When CrTl3F6 (Fm-3m, #225) is calculated with r2SCAN, the magnetization M is 0.30 μB/atom. We ran PBEsol on Al3InO6 (R3, #146) and found that its lowest q = 0 optical phonon frequency ν_opt (minus sign if imaginary) is 175.9 cm-1, its one-third of the trace of the high-frequency dielectric tensor is 3.701, its long-wavelength index of refraction (isotropic average) is 1.924 and its double refraction (ne − no) is -0.027. When Ti3PbSr2O9 (P4/mmm, #123) is calculated with TPSS (remark: doubtful), the hole effective mass (harmonic mean over directions) is 1.417 mₑ. We ran LAK on AlFeMnAs (P2_1, #4) (uniaxial [100] strain of -1%) and found that its magnetization M is 1.11 μB/atom. We ran HSE06@PBE on CdMgTe2 (I-42d, #122) and found that its theoretical E_gap is 2.34 eV. When Al3In2N5 (R3m, #160) is calculated with r2SCAN+rVV10, the theoretical E_gap is 1.35 eV. When GeSi3 (Cm, #8) (uniaxial [100] strain of +1.5%) is calculated with PBE, the theoretical lowest direct bandgap is 0.698 eV. When delafossite AlCuO2 (R-3m, #166) (+1.6% biaxial strain parallel to (0001)) is calculated with r2SCAN, the volume is 10.2 Å^3/atom. Experimentally, unstrained AlCuO2 (R-3m) has a volume of 10.04 Å³/atom (diffraction). We ran r2SCAN+D3(BJ) on GaIn2SbAs2 (P3m1, #156) (uniaxial [0001] strain of +1.6%) and found that its near-Fermi-level density of states (DOS, window half-width ≈ 0.2 eV) is 0.059 states/eV per atom. When Mo5W3N8 (Cm, #8) (uniaxial [001] strain of +1%) is calculated with PBE, the a is 9.918 Å, the cell length b is 5.726 Å, the unit cell dimension c is 5.765 Å, the theoretical density is 11.60 g/cm^3, the mean NN distance is 2.165 Å and the minimum first-shell distance around Mo is 2.147 Å. When a free-standing 2D crystal of MoTe2 is calculated with PBEsol, the theoretical lowest direct bandgap is 1.205 eV. When LaRbAsCl (R3m, #160) (-0.5% biaxial strain parallel to (0001)) is calculated with PBEsol, the theoretical E_gap is 1.69 eV.